Calculated properties

KNaBiSbSe4 (C2) was studied in r2SCAN+rVV10, where its theoretical density equals 5.08 g/cm3, its signed distance to the hull of all other phases (positive above) equals 51 meV/atom and its crystal binding energy relative to isolated atoms equals 3.06 eV atom⁻¹.

Within phonons alone in r2SCAN, at 300 K, Y₃InBr₃ (Pm-3m) is found to have a r2SCAN electron mean free path at 300 K of 11.5 nm.

Within r2SCAN+rVV10, TlOBr (C2/m) is found to have a calculated bandgap energy of 0.78 eV.

CaIrO3-type sodium zinc fluoride was studied in r2SCAN, where its formation energy per atom equals -2.76 eV atom⁻¹. When NaZnF3 (Pnma) is measured, the formation enthalpy is -1341 kJ/mol (powder, 298 K, quantitative DTA of the reaction NaF + ZnF2).

Within r2SCAN, for the best-conducting or the mean polarisation, Ga₄Al₆Sn (Immm) (wavelength: 633, thickness: 10) is found to have a lowest plasmon energy (best-conducting or mean polarization) of 15.05 eV.

lead chlorobromide (P4/nmm) was studied in r2SCAN, of the electrons alone, at long wavelengths, where its birefringence Δn equals 0.016 and its n equals 2.338.

Li₂BaSnS₄ (I-42m) was studied in G0W0 with the Bethe-Salpeter equation (from r2SCAN), where its calculated optical bandgap at the G0W0/BSE level equals 3.97 eV, its lowest G₀W₀-BSE excitation energy at Q = 0 equals 3.97 eV and its calculated binding energy of the exciton associated with the optical gap equals 0.37 eV. When it is measured, the band gap is 3.07 eV (tetragonal).

Cs₂Mo₃As₃ (P-6m2) was studied in r2SCAN+rVV10, from the Fermi surface, where its direction-averaged plasma frequency equals 1.51 eV.